compound & space group & case & theory & remark & result & measured \\
\hline
AlB2-type ScB$_2$ & P6/mmm & - & LDA & - & mean atomic volume 9.5 Å3/atom & volume 10.08 Å³/atom (diffraction) \\
In$_3$AlSb$_2$As$_2$ & R3m & (0001) in-plane biaxial strain of -1.2% & BEEF-vdW & - & theoretical E$_{gap}$ 0.00 eV & - \\
RbRhS$_2$ & R3m & - & MS1 & - & hole effective mass (harmonic mean over directions) 1.353 m_e & - \\
Zr$_6$Ga$_2$FeN$_3$ & C2/m & - & r2SCAN & - & mean bond length between the Fe site and its 12 nearest neighbours 3.072 Å & - \\
KBrCl$_2$ & R$\bar{3}$m & - & HSE06 & - & C44 5.74 GPa & - \\
Y$_6$Al$_2$C & Fm$\bar{3}$m & - & MS-B86bl & - & DOS within ~0.2 eV of E$_F$ 0.691 states/eV per atom & - \\
CaPb2Br2Cl4 & Cm & - & LDA & doubtful: it includes the strain energy of another functional's geometry & enthalpy of mixing ΔH$_{mix}$ from the C2/m end members CaPb$_2$Br$_6$ and CaPb$_2$Cl$_6$ -0.079 meV per atom & - \\
ScInGaAl & Pmmm & - & r²SCAN+SOC & doubtful & average Fermi velocity 6.289 10⁵ m/s & - \\
CoSn$_2$I$_6$ & C2/m & at the lattice parameters of CoPb$_2$I$_6$ & LDA & - & max. atomic spin moment m$_s$ 2.260 Bohr magnetons & - \\
ZrAl$_2$ & P6/mmm & under uniaxial strain of -4.5% in the [1$\bar{1}$00] direction, other dimensions fixed & HSEsol & - & lowest ω$_{opt}$(Γ) (< 0 if imaginary) 148.7 1/cm & - \\
CrWPt$_8$Pd$_2$ & Fmmm & - & HSE06 & - & mean atomic volume 15.0 Å3/atom & - \\
HfSbBi & P4/nmm & - & PET-OMat-S (machine-learned potential) & - & mean atomic volume 26.4 Å3/atom & - \\
CsCl-type CoAl & - & - & r2SCAN & - & mean atomic volume 11.2 Å3/atom & - \\
LaCuSi$_3$ & I4mm & - & r2SCAN & - & DOS within ~0.2 eV of E$_F$ 0.380 states/eV per atom & - \\
CaAg$_3$Ga & I4mm & - & PBEsol & - & heat of formation -0.22 eV/atom & - \\
YRuZnSi$_2$ & I$\bar{4}$m2 & - & r2SCAN & - & ρ$_0$ × λ (∥ c) 12.01 10⁻¹⁶ Ω m² & - \\
Ca2Ta2O7 & Fd-3m & - & r²SCAN+D3(BJ)-ATM & without LO-TO splitting & top zone-centre optical mode 916 1/cm & - \\
BeCd$_4$S$_5$ & I$\bar{4}$ & pressurized to 1 GPa & HSE06 & - & theoretical E$_{gap}$ 2.64 eV & - \\
Ta$_2$VMo$_2$ & R$\bar{3}$m & - & RPA@r²SCAN & - & heat of formation -0.09 eV/atom & - \\
FeNbF$_6$ & Fm$\bar{3}$m & (001) in-plane biaxial strain of +1% & r2SCAN & - & spin polarization P close to the Fermi level -100 % & - \\
Ta$_6$GaSi & Pm$\bar{3}$ & - & PBEsol & - & mean atomic volume 16.6 Å3/atom & - \\
Sr$_2$CN$_2$F$_2$ & P$\bar{3}$m1 & - & PBEsol & - & heat of formation -2.20 eV/atom & - \\
InGaPAs & Pmm2 & -2.4% [001] uniaxial strain & vdW-DF-C09 & - & theoretical minimum direct band gap 0.285 eV & - \\
FeCuS & P4/nmm & - & HSE06 & - & C33 29.08 GPa; C44 4.42 GPa; ν$_H$ 0.253 & - \\
SrCa2O3 & P-3m1 & at 4 GPa & r2SCAN & - & lowest ω$_{opt}$(Γ) (< 0 if imaginary) 129.5 1/cm; isotropic average of the lattice thermal conductivity tensor at room temperature 13.27 W/m-K; κ$_L$ perpendicular to c at room temperature 14.34 W/m-K; lattice thermal conductivity parallel to c (300 K) 11.12 W/m-K; Tr(κ$_L$)/3 at room temperature with zero isotopic mass variance 13.46 W/m-K & - \\
Pb$_3$GeO$_6$ & R$\bar{3}$ & - & RPA@r²SCAN & - & heat of formation -1.27 eV/atom & - \\
MgLaCuP2 & P3m1 & -2.4% biaxial strain in the (11-20) plane, other dimensions held & PBEsol+D3(BJ) & - & strain energy 15.95 meV per atom; mean in-plane stress σ$_∥$ (positive = tensile) -5.738 GPa & - \\
TaNbAsP$_3$ & P1 & - & GAM & - & theoretical E$_{gap}$ 0.00 eV & - \\
K2TeCl4 & I4/mmm & - & BEEF-vdW & - & lowest ω$_{opt}$(Γ) (< 0 if imaginary) 52.17 1/cm & - \\
wurtzite ZnSe & - & (11$\bar{2}$0) in-plane biaxial strain of -1% & HSE06 & - & theoretical E$_{gap}$ 2.51 eV & unstrained ZnSe (wurtzite, P63mc): band gap 2.8 eV \\
KPSSe$_2$ & Immm & - & r²SCAN+SOC & - & mean atomic volume 29.2 Å3/atom & - \\
ZrTi$_2$TaGe$_2$ & P4mm & - & optPBE-vdW & - & heat of formation -0.56 eV/atom & - \\